When indium gallium phosphide (In2GaP3) (Imm2) (uniaxial strain ∥ [010]: -0.8%) is calculated with PBEsol, the largest In–ligand distance in the first coordination shell is 2.540 Å and the average lateral strain is 0.211 %.
We ran rev-vdW-DF2 on HfSn2S2Se4 (P3m1) and found that its crystal density is 5.945 g cm⁻³, its average nearest-neighbor distance is 2.671 Å, its length of lattice vector a is 3.761 Å, its c lattice constant is 18.15 Å and its average distance from the Hf site to its 6 nearest neighbors is 2.680 Å.
When tungsten diphosphide (C2/m) is calculated with r2SCAN, the length of lattice vector a is 8.482 Å, the cell parameter along the b axis is 3.192 Å, the c lattice constant is 7.475 Å, the crystal density is 9.249 g cm⁻³, the average nearest-neighbor distance is 2.384 Å and the β (conventional cell) is 119.3 degrees. When WP2 (C2/m) is measured, a = 8.49, b = 3.162, c = 7.456 Å (alpha, monoclinic OsGe2-type, single crystal, single-crystal X-ray diffraction, on the paper's own axes) and the density is 9.3 g/cm³ (α).
When SnGeSSe (Pm) is calculated with PBEsol, the m_e* is 0.32 mₑ.